crystal & symmetry & system & theory & remark & result & measured \\
\hline
SrPbTi$_2$O$_6$ & No. 38 & - & r2SCAN & - & mass per unit volume 6.52 g/cc; decomposition energy (negative if stable) 6 meV atom⁻¹; cohesive energy (E$_{coh}$) 6.10 eV atom⁻¹ & - \\
YAu & Cmcm & (111) surface & r2SCAN & - & surface energy 1.06 J m⁻² & - \\
Mn$_5$Fe$_5$Si$_6$(011) surface & No. 38 & - & r2SCAN & - & surface energy 2.04 J m⁻² & - \\
lithium nitrate (LiNO3) & R-3c & - & strained cells' levels (r²SCAN, without spin-orbit coupling) & - & valence-band deformation potential 1.2 eV & - \\
La2PtO4 & I4/mmm & - & r²SCAN+rVV10 & - & B$_0$ 148 GPa & - \\
NaBaP & No. 189 & - & r2SCAN & - & largest principal value of the r2SCAN BTE lattice thermal conductivity tensor at 300 K 2.50 W/m-K & - \\
MgRh$_2$P(130) surface & No. 63 & - & r2SCAN & - & E$_{vac}$ − E$_F$ 4.37 eV & - \\
BiScSe & Pnma & (001) surface & r2SCAN & - & surface energy 0.35 J m⁻² & - \\
Cu$_2$Nb$_8$O$_{21}$ & No. 12 & - & r2SCAN & - & modulus of elasticity in shear 87 GPa; elastic modulus (E) 231 GPa & - \\
Li$_3$MoN$_3$ & No. 36 & - & HSE06 & - & atomic volume 11.4 Å3/atom & - \\
LaMg$_4$O(BO$_3$)$_3$(010) surface & No. 8 & - & r2SCAN & - & surface energy 1.81 J m⁻² & - \\
orthorhombic chromium(III) vanadate & - & temperature: 300 & r²SCAN+U & - & r2SCAN+U BTE 4ph share of heat-carrying phonon scattering at T = 300 K 3.3 %; Λ$_{50}$ (r2SCAN+U phonon BTE, 300 K) 76.6 nm & - \\
Tm$_3$Au$_3$Sb$_4$(110) surface & No. 220 & - & r2SCAN & - & surface energy 0.95 J m⁻² & - \\
Ca$_2$Pd$_2$Al & No. 15 & - & r2SCAN & - & magnetic moment 0.00 μB per atom & - \\
YZnSn & No. 194 & wavelength: 633, thickness: 10 & r²SCAN+rVV10, for the best-conducting or the mean polarisation & above a zero of ε1 at 0.47 eV that is too damped to count & lowest plasmon energy ħω_p (highest-conductivity or averaged polarization) 13.79 eV & - \\
ordered Mg$_{0.8}$Zn$_{0.2}$Se & No. 160 & - & AMSET without the carriers' screening of phonons (r²SCAN's bands fitted to HSE06's, with spin-orbit coupling) & - & electron mobility at 900 K (AMSET) 34 cm²/(V s); AMSET-calculated power factor (PF) at 900 K, maximised over electron concentration 2.9 μW/(cm K²); n-type Seebeck coefficient S (10¹⁹ cm⁻³, 900 K, AMSET) -234 uV/K; ZT at optimal n-type doping (T = 900 K, assumed κ$_L$) 0.22; AMSET electron mobility along the second-best axis at 900 K 41 cm²/(V s); Fröhlich scattering rate for electrons in the pristine material at 900 K 210.6 per ps & - \\
Ti5Sn3 & P63/mcm & - & r²SCAN+rVV10 & - & energy width of the hyperbolic regime 0.00 eV; C* (CIE L*C*h) 10; L* value 76; red–green coordinate a* 0.00; color coordinate b* 10; smallest principal plasma frequency ħω_p 1.76 eV & - \\
orthorhombic lead(II) chromate & - & - & r²SCAN+rVV10 & - & atomic volume 14.0 Å3/atom & volume 14.40 Å³/atom (diffraction) \\
ThBiSb & P4/nmm & - & vdW-DF-cx & - & mass per unit volume 10.43 g/cc; decomposition energy (negative if stable) 45 meV atom⁻¹; electronic DOS g(E$_F$) 0.43 per eV per atom & - \\
LiY$_4$Ni$_3$ & No. 139 & - & r2SCAN & - & mass per unit volume 5.56 g/cc; decomposition energy (negative if stable) 73 meV atom⁻¹; cohesive energy (E$_{coh}$) 4.21 eV atom⁻¹; electronic DOS g(E$_F$) 0.73 per eV per atom & - \\
Cs$_3$OsO$_4$ & No. 62 & - & r2SCAN & the magnetic order is undecided & magnetic moment 0.00 μB per atom & - \\
Gd3AlO6 & Cmc21 & - & r2SCAN & without scattering by spins & lattice thermal conductivity κ$_a$ at 300 K from r2SCAN BTE calculations 4.61 W/m-K; component of the lattice thermal conductivity tensor along b at 300 K (DFT-r2SCAN, BTE) 3.63 W/m-K; κ$_L$,c(300 K) from DFT (r2SCAN) + phonon BTE 5.97 W/m-K; κ$_L$ (avg., isotopically pure, 300 K, r2SCAN-BTE) 4.76 W/m-K; lattice thermal conductivity along the most conductive direction at 300 K (r2SCAN) 5.97 W/m-K & - \\
MgSi$_{23}$ & No. 223 & - & r2SCAN & - & calculated band gap E$_g$ 0.00 eV & - \\
Ge2Se3 & R-3m & - & r²SCAN+rVV10 & - & current spin polarization (I$_{maj}$ − I$_{min}$)/(I$_{maj}$ + I$_{min}$) 0.00 %; root mean square Fermi velocity 5.26 10⁵ m/s; minimum plasma energy ħω_p over all directions 2.79 eV; ρλ product 20.0 10⁻¹⁶ Ω m²; product of bulk resistivity and mean free path along the most favourable axis 17.4 10⁻¹⁶ Ω m²; resistivity scaling figure of merit ρ$_0$ × λ (worst axis) 29.1 10⁻¹⁶ Ω m² & - \\